AuS3O9F3 (P21/c): calculated and measured properties

### Volume
| source | value | notes |
|---|---|---|
| r²SCAN+rVV10 | 14.2 Å³/atom | calculated |
| HSE06+D3 | 14.76 Å³/atom | calculated |
| experiment | 15.06 Å³/atom | diffraction |